* VAu2 [Immm]: PBEsol (remark: not the ground state) lowest optical phonon frequency at Γ (imaginary shown as negative) 119.4 1/cm
* C [Fd-3m], -2.4% biaxial strain in the (110) plane: HSE06+BSE BSE refractive index at 589 nm 2.492 [lab value: unstrained C (diamond, Fd-3m): refractive index 2.419 (at 589 nm, yellow light)]
* hexagonal Al3NiTa2 [P63/mmc, hexagonal]: LDA density of states N(E) averaged over approximately EF ± 0.4 eV 0.436 states/eV per atom
* trigonal Zn2CaAs2 [P-3m1, trigonal], -3% biaxial strain in the (0001) plane, other dimensions held: LDA electron effective mass 0.29 m_0
* trigonal ZrGeC2 [P3m1, trigonal]: r²SCAN (remark: doubtful) electron effective mass 0.35 m_0
* Mo6AlSi [Pm-3]: PBEsol electron-phonon mass enhancement parameter λ 0.402, mean free path of electrons at 300 K 6.648 nm
* trigonal Pt9NiMn2 [P-3m1, trigonal], +1.6% biaxial strain in the (0001) plane: r²SCAN (remark: without LO-TO splitting) highest-frequency Γ mode without LO–TO splitting 212 1/cm
* orthorhombic GaZnAgTi [Pmmm, orthorhombic]: HSE06 density of states N(E) averaged over approximately EF ± 0.2 eV 0.407 states/eV per atom, Fermi velocity averaged over the Fermi surface 5.447 10⁵ m/s
* tetragonal Sn2Co [I4/mcm, tetragonal]: LDA cell volume per atom 17.3 Å3/atom [lab value: volume 18.42 Å³/atom (diffraction)]
* TeO2 [Fdd2], +2% biaxial strain in the (001) plane: PET-MAD-S 1.6 (machine-learned potential) cell volume per atom 16.2 Å3/atom [lab value: unstrained TeO2 (P41212): volume 14.66 Å³/atom (diffraction)]
* MgCdZnO3 [Cm]: HSE06 calculated minimum direct band gap 2.410 eV
* Ta2W3Mn [R-3m]: HSE06 density of states N(E) averaged over approximately EF ± 0.2 eV 0.587 states/eV per atom, spin polarization near EF 55.24 %, highest spin moment of any atom 3.691 Bohr magnetons